Computed values

Q: What does r2SCAN+D3(BJ) give for C8H9FN2O3 [#2] (remark: doubtful)?
A: The reciprocal of the direction-averaged inverse hole effective mass is 2.820 m0.

Q: What does rVV10 give for C6H11NO2 [Pna21] (remark: doubtful)?
A: The reciprocal of the direction-averaged inverse hole effective mass is 2.260 m0.

Q: What does rev-vdW-DF2 give for CO2 phase III?
A: The reciprocal of the direction-averaged inverse hole effective mass is 2.897 m0.

Q: What does rVV10 give for C4H5BrN2O [#2] ((001) biaxial strain, ε∥ = -3%, ε⊥ = 0)?
A: The reciprocal of the direction-averaged inverse hole effective mass is 2.682 m0, the elastic strain energy is 3.190 meV/atom and the mean in-plane stress σ∥ (positive = tensile) is -1.811 GPa.

Q: What does r2SCAN+rVV10 give for COS [#160] (under 1.5 GPa pressure)?
A: The reciprocal of the direction-averaged inverse hole effective mass is 2.881 m0.

Q: What does DFT-PBEsol give for GeSi2O6 [#21] ((001) biaxial strain, ε∥ = +1.6%, ε⊥ = 0) (remark: doubtful)?
A: The reciprocal of the direction-averaged inverse hole effective mass is 2.820 m0.

Q: What does DFT-r2SCAN give for magnesium indium hafnium oxide (MgIn2HfO6) [#148] (-0.5% uniaxial strain parallel to [1-100]) (remark: doubtful)?
A: The reciprocal of the direction-averaged inverse hole effective mass is 1.641 m0.

Task: estimate the WC result for Si [C2/m] (+3.6% biaxial strain in the (010) plane, other dimensions held).
Answer: reciprocal of the direction-averaged inverse hole effective mass 0.245 m0
As measured, unstrained Si (Fd-3m) has a hole mass of 0.55 m_e (density-of-states).

Q: What does r2SCAN+D3(BJ) give for C23H12F3NO6Te4 [#2]?
A: The reciprocal of the direction-averaged inverse hole effective mass is 1.903 m0.

Q: What does r2SCAN+D3(BJ) give for C5H3Br2N [#42]?
A: The reciprocal of the direction-averaged inverse hole effective mass is 1.335 m0.

Q: What does vdW-DF2 give for CsZnP [P-6m2] (-2.4% uniaxial strain along [1-100], other dimensions held)?
A: The reciprocal of the direction-averaged inverse hole effective mass is 0.223 m0, the elastic strain energy is 4.473 meV/atom and the uniaxial normal stress (compression negative) is -2.012 GPa.

Q: What does DFT-PBEsol give for barium hafnium selenide (Ba2HfSe4) [#11] (shear strain of +3.38% between the [100] and [010] directions)?
A: The reciprocal of the direction-averaged inverse hole effective mass is 1.188 m0, the elastic strain energy is 0.344 meV/atom and the shearing stress (τ) is 0.110 GPa.

Task: estimate the DFT-PBEsol result for wurtzite InP (shear strain of +2.25% between the [0001] and [1-100] directions).
Answer: reciprocal of the direction-averaged inverse hole effective mass 0.147 m0, elastic strain energy 1.061 meV/atom and shearing stress (τ) 0.600 GPa
When InP (P63mc) is measured, the hole mass is 0.81 m_e (nanostructure, along c, magneto-photoluminescence up to 29 T).

Q: What does GFN1-xTB (tight binding) give for B7NP6 [I-4m2] (-1.5% biaxial strain in the (001) plane)?
A: The reciprocal of the direction-averaged inverse hole effective mass is 0.295 m0, the elastic strain energy is 5.767 meV/atom and the mean in-plane stress σ∥ (positive = tensile) is -5.699 GPa.

Q: What does rVV10 give for C14H8S2 [#14]?
A: The reciprocal of the direction-averaged inverse hole effective mass is 2.505 m0, the G_VRH is 5.43 GPa, the E_VRH is 14.42 GPa and the Poisson's ratio νH in the Hill approximation is 0.328.

Task: estimate the mBJ result for ordered In0.25Al0.75As0.5P0.5 [#156] (ε = -1.5% along [11-20], all other strain components zero).
Answer: reciprocal of the direction-averaged inverse hole effective mass 0.409 m0

Task: estimate the DFT-r2SCAN result for calcium lead telluride (CaPb2Te3) [#71].
Answer: reciprocal of the direction-averaged inverse hole effective mass 0.183 m0

Task: estimate the GLLB-SC result for MgBa2Se2F2 [#115] (remark: doubtful).
Answer: reciprocal of the direction-averaged inverse hole effective mass 1.299 m0

Q: What does rVV10 give for C6H8N2O2 [P21/c] (at 8 GPa)?
A: The reciprocal of the direction-averaged inverse hole effective mass is 1.883 m0.

Q: What does r2SCAN+D3(BJ) give for SeOI2 [P21/c] (at 1 GPa)?
A: The reciprocal of the direction-averaged inverse hole effective mass is 1.108 m0.

Q: What does DFT-PBEsol give for PbSnAlLiO6 [#146] (remark: doubtful)?
A: The reciprocal of the direction-averaged inverse hole effective mass is 2.072 m0.

Task: estimate the rVV10 result for C4H6N4O3Se2 [#2] (biaxial ε∥ = -2.4%, (100) plane) (remark: doubtful).
Answer: reciprocal of the direction-averaged inverse hole effective mass 4.679 m0

Q: What does DFT-PBEsol give for In2Al2AsSb3 [Fmm2]?
A: The reciprocal of the direction-averaged inverse hole effective mass is 0.079 m0.

Task: estimate the DFT-PBEsol result for beta-Li3TaO4 [C2/c] (-1% uniaxial strain along [100]) (remark: doubtful).
Answer: reciprocal of the direction-averaged inverse hole effective mass 1.815 m0